rVV10 predicts that ordered In₀.₅Ga₀.₅Se (R3m, No. 160) has a formation enthalpy of -0.50 eV/atom. DFT-r2SCAN gives LiLa₂AuO₂Se₂ (P4̄m2, No. 115) (biaxially strained by +1.6% in the (001) plane) a theoretical smallest valence-to-conduction band gap at the same k-point of 1.566 eV. DFT (LDA) predicts that MgZnSSe (R3m, No. 160) has a V/N of 22.3 Å^3/atom. DFT-HSE06 gives TiIr₇ (Fm3̄m, No. 225) a theoretical energy band gap of 0.00 eV. DFT-r2SCAN predicts that PdCuIn₄ (I422, No. 97) has a lattice parameter a of 6.646 Å, a c-axis lattice parameter of 5.405 Å, a density of 8.754 g cm⁻³ and an average nearest-neighbor distance ⟨d_NN⟩ of 2.791 Å. DFT-r2SCAN predicts that Bi₂TlO₄F (C2/m, No. 12) has an average of the 6 shortest interatomic distances from the Tl site of 2.304 Å. HSE06+BSE predicts that RbCdInCl₆ (P312, No. 149) has an E_b^exc of the direct-exciton ground state of 1.352 eV, a photon energy of the first optically allowed exciton resonance of 4.029 eV and an index of refraction at 589 nm (excitons included) of 1.840. DFT (LDA) predicts that Hf₂RuRh (Fm3̄m, No. 225) (with the lattice vectors of Ti₂RuRh) has a DOS within ~0.2 eV of E_F of 0.594 states/eV per atom and a mean Fermi velocity ⟨v_F⟩ of 5.157 10⁵ m/s. DFT-HSE06 gives LaZnGa₂ (R3̄m, No. 166) a DOS within ~0.2 eV of E_F of 0.307 states/eV per atom, a mean Fermi velocity ⟨v_F⟩ of 6.802 10⁵ m/s, an arithmetic mean of the Voigt and Reuss shear moduli of 44.87 GPa, an E_VRH of 110.4 GPa, an elastic stiffness constant C11 of 136.5 GPa and an elastic stiffness constant C12 of 36.63 GPa. GW (G0W0 from PBEsol) predicts that Ba2InO3Cl (P4/nmm) has a theoretical energy band gap of 3.32 eV. DFT-r2SCAN gives TaNiGe (P6̄m2, No. 187) a theoretical energy band gap of 0.00 eV. DFT-HSE06 predicts that RbIO3 (R3m) (on the lattice of CsIO3) has a theoretical smallest valence-to-conduction band gap at the same k-point of 4.428 eV. As measured, unstrained RbIO3 (R3m) has an optical gap of 4.0 eV (at an unstated temperature). DFT-HSE06 gives Ra₂MgSeO₆ (Fm3̄m, No. 225) a theoretical smallest valence-to-conduction band gap at the same k-point of 2.523 eV, an arithmetic mean of the Voigt and Reuss shear moduli of 56.57 GPa, an E_VRH of 147.0 GPa, an elastic stiffness constant C11 of 152.0 GPa, an elastic stiffness constant C12 of 106.9 GPa and an elastic stiffness constant C44 of 102.8 GPa. r2SCAN+D3(BJ) gives monoclinic NaN₃ a maximum phonon frequency at Γ (simulation cell) of 2197 cm⁻¹. HISS+SOC predicts that CoAuBi₃ (P2₁/m, No. 11) (biaxially strained by +1% in the (001) plane) has a DOS within ~0.2 eV of E_F of 0.304 states/eV per atom. PET-OMat-S (machine-learned potential) predicts that BaAgAu₂Ga (I4̄m2, No. 119) has a V/N of 24.8 Å^3/atom. r2SCAN+rVV10 gives TlMnF₆ (R3̄, No. 148) a formation enthalpy of -2.41 eV/atom. DFT-r2SCAN gives Li2MgZnH6 (R3) (at 6 GPa) a static k value of 11.8. MACE-MPA-0+D3(BJ) (machine-learned potential) predicts that CClF₃ (Cmc2₁, No. 36) (at 6 GPa) has a lowest Γ-point phonon frequency excluding acoustic modes (imaginary reported as negative) of 77.73 cm⁻¹. BEEF-vdW gives CeCuOSe (P4/nmm) a V/N of 18.1 Å^3/atom. PET-OMAD-S (machine-learned potential) predicts that HfNiCuIn (F4̄3m, No. 216) has a B_0 of 140 GPa. DFT-PBEsol gives V₆Cu₃Ag (Amm2, No. 38) a B_0 of 183 GPa. MACE-MPA-0 (machine-learned potential) predicts that Ti₅SnIn₂O₂ (I4/mmm, No. 139) has an elastic Debye temperature θ_D of 313.7 K. DFT-HSE06 gives cubic double perovskite Sr₂AlTaO₆ a theoretical energy band gap of 5.27 eV. DD-RSH-CAM predicts that MgCd₃SeTe₃ (Pmm2, No. 25) has a theoretical energy band gap of 2.09 eV. DFT-PBEsol gives Bi₂GeTe₄ (C2/m, No. 12) a formation enthalpy of -0.13 eV/atom. When Bi2GeTe4 (R-3m) is measured, the formation enthalpy is -114 kJ/mol. DFT-HSE06 predicts that Pb4MgS5 (R-3m) (at 1 GPa) has a ΔV/V of -1.574 %. DFT-HSE06 predicts that VFeBi (P63/mmc) (remark: doubtful: the cell isn't fully relaxed) has a formation enthalpy of 0.33 eV/atom. HISS gives CaMn₂Bi₂ (P3̄m1, No. 164) (remark: not the ground state; doubtful) a theoretical energy band gap of 0.40 eV. DFT-r2SCAN gives FeSi (P63/mmc) a net magnetization of 1.02 Bohr magnetons per atom. Experimentally, FeSi (phase not stated) has a saturation moment per atom of 0.1 μB (5 K, disordered alloy, per Fe atom, magnetisation measurements). vdW-DF-cx predicts that WAlO₄ (Cmmm, No. 65) has a formation enthalpy of -2.62 eV/atom. DFT-r2SCAN predicts that ordered Sc₀.₅Al₀.₅N (Pmmn, No. 59) has a V/N of 9.9 Å^3/atom.